DFT results

| Compound | Space group | Case | Functional | Remark | Result | experiment |
|---|---|---|---|---|---|---|
| Ga₂SeS | - | atomically thin sheet | DFT (PBE) | doubtful | EA 3.75 eV | - |
| fluorite-type SiO2 | Fm-3m | - | HSE06@PBE | - | computed band gap 3.68 eV | SiO2 (quartz, P3121): band gap = 9.0 eV (approximate) |
| B1 RbF | - | - | PBE+D3(BJ) | - | VRH Poisson's ratio 0.280; polycrystalline longitudinal elastic wave velocity vl 3.479 km/s; transverse elastic wave velocity in the polycrystal 1.923 km/s; Debye temperature from elastic constants 224.1 K | Poisson's ratio = 0.276 (298.15 K), longitudinal speed of sound = 3.416 km/s (rock salt, 295 K, Hill average of single-crystal constants, ultrasonic pulse), transverse speed of sound = 1.82 km/s (rock salt, polycrystal), Debye temperature = 216 K (NaCl structure, 298 K, from Debye-Waller factors, X-ray/neutron diffraction or Mossbauer) |
| Ta₃As₅ | Pmmm | under 8 GPa | DFT (r2SCAN) | - | a-axis length 3.215 Å; unit-cell edge length b 4.406 Å; unit-cell edge length c 9.172 Å; crystallographic density Dx 11.72 g/cm³; average nearest-neighbor distance 2.688 Å; smallest first-neighbour distance of tantalum 2.615 Å | - |
| BaCoFeAs2 | I-4m2 | +2% biaxial strain in the (001) plane, other dimensions held | DFT (PBEsol) | - | average nearest-neighbor distance 2.536 Å; smallest first-neighbour distance of barium 3.401 Å; d_max from Ba to its first coordination shell 3.941 Å | - |
| rhombohedral BiFeO₃ | R3c | under uniaxial strain of +1% in the [0001] direction | DFT (PBEsol) | - | a-axis length 5.536 Å; unit-cell edge length c 13.77 Å; crystallographic density Dx 8.529 g/cm³; average nearest-neighbor distance 2.011 Å; smallest first-neighbour distance of oxygen 1.937 Å; d_max from O to its first coordination shell 2.443 Å | unstrained BiFeO3 (R3c): density = 8.37 g/cm³; unstrained BiFeO3 (R3c): a = 5.579, c = 13.869 Å (298 K, diffraction) |
| α-CsPbBr₃ | - | +3% biaxial strain in (111), no Poisson relaxation | DFT (PBEsol) | - | E(ε) − E(0) 9.173 meV atom⁻¹; average in-plane stress (tensile positive) 1.186 GPa | - |
| RbLuSe₂ | R3̄m | shear strain of +4.5% between the [112̄0] and [11̄00] directions | HSE06@PBE | - | computed band gap 2.78 eV | - |
| cubic SrTiO₃ | Pm3̄m | -0.75% equibiaxial strain in (001) | GW (G0W0@PBE) | - | computed band gap 3.31 eV | unstrained SrTiO3 (Pm-3m): band gap = 3.2 eV (bulk) |
| BaK₂S₂ | P3̄m1 | same cell size and shape as BaAg₂S₂ | PBE0 | - | computed band gap 4.24 eV | - |
| fcc Au | - | under uniaxial strain of +1.6% in the [001] direction | DFT (PBE) | - | density of electronic states g(E) within roughly 0.2 eV on either side of the Fermi level 0.293 states/eV per atom; mean magnitude of the group velocity on the Fermi surface 13.29 10⁵ m/s; E(ε) − E(0) 0.485 meV atom⁻¹; longitudinal stress in uniaxial tension (+) or compression (−) 0.548 GPa | - |
| InAlO3 | P63/mmc | +1% biaxial strain in the (0001) plane, other dimensions held | GW (G0W0@PBE) | - | computed band gap 3.86 eV | - |